* orthorhombic In₂Sc₂Ni (Fmmm): PBEsol+DMFT calculated band gap E_g 0.00 eV
* AlN (Fm-3m), -2.4% biaxial strain in the (001) plane: r²SCAN (remark: without LO-TO splitting) highest optical phonon frequency at Γ 567 1/cm; vs lab value: AlN (F-43m): highest zone-centre phonon = 646 cm⁻¹ (film, infrared spectroscopic ellipsometry)
* rhombohedral Mg₃Al₂Se₆ (R3): PBEsol direction-averaged optical dielectric constant 5.261, n_∞ (orientational average) 2.294, Δn (n_e − n_o) 0.022
* tetragonal AgInSnO₄ (I4̄): SevenNet-0 (machine-learned potential) C44 15.30 GPa, ν_H 0.406
* tetragonal Li₂HgI₄ (P4̄2m): PBEsol hole effective mass m_h* harmonically averaged over directions 0.586 m0, Voigt–Reuss–Hill shear modulus 5.19 GPa, isotropic Young's modulus in the Voigt–Reuss–Hill (VRH) scheme 13.66 GPa, C11 15.97 GPa, C12 8.79 GPa
* orthorhombic ordered Cd₀.₂Zn₀.₈Se₀.₈Te₀.₂ (Imm2), under 2 GPa pressure: HSE06 calculated lowest direct band-gap energy E_dir 1.746 eV
* rhombohedral NaInO₂ (R3̄m): PBEsol+U volume per atom 12.6 Å³/atom
* cubic MgLu₃N (Pm3̄m): PBEsol B_0 84 GPa
* Hf2ZrSnSe8 (P3m1): HSE06+D3(BJ) formation energy per atom -1.26 eV/atom
* tetragonal Ti₄VC₄ (I4/m): PET-OMat-S (machine-learned potential) B_0 201 GPa
* monoclinic ScWN₃ (P2₁/m): LDA formation energy per atom -1.28 eV/atom
* trigonal Fe₂Al₃ (P3̄m1): optB88-vdW (remark: not the ground state; doubtful: it includes the strain energy of another functional's geometry) formation energy per atom -0.28 eV/atom